DFT results

formula & space group & functional & result & lab value \\
\hline
LiThTeF3 & P-6m2, hexagonal & r²SCAN & calculated direct gap Eg^dir 0.51 eV & - \\
LuBeF5 & P4/n, tetragonal & r²SCAN & calculated direct gap Eg^dir 7.45 eV & - \\
fluorite calcium difluoride & - & HSE & calculated direct gap Eg^dir 9.72 eV & smallest direct gap = 11.7 eV (fluorite, single crystal, Γ15-Γ1 interband transition, above exciton peak, reflection spectra) \\
YH2Se2Br & P21/m, monoclinic & HSE & calculated direct gap Eg^dir 2.51 eV & - \\
LiAg3Br4 & Pm-3m, cubic & HSE & calculated direct gap Eg^dir 4.03 eV & - \\
BaSrZnN2 & P4/mmm, tetragonal & HSE & calculated direct gap Eg^dir 1.32 eV; calculated band gap including spin-orbit coupling 1.19 eV & - \\
Ra2NiCl6 & Fm-3m, cubic & r²SCAN+rVV10 & calculated direct gap Eg^dir 2.52 eV & - \\
BaHgF4 & R-3m, rhombohedral & HSE & calculated direct gap Eg^dir 4.41 eV & - \\
Zn2PF & P21, monoclinic & HSE & calculated direct gap Eg^dir 2.44 eV & - \\
TlClO3 (thallous chlorate) & R3m, rhombohedral & HSE & calculated direct gap Eg^dir 5.66 eV; calculated band gap including spin-orbit coupling 5.41 eV & - \\
K4H3(OH) & Amm2, orthorhombic & HSE & calculated direct gap Eg^dir 4.34 eV & - \\
CsLiMoO4 (caesium lithium molybdate) & I-4, tetragonal & HSE & calculated direct gap Eg^dir 6.14 eV & CsLiMoO4 (F-43m): optical gap = 4.2 eV (single crystal, optical absorption edge) \\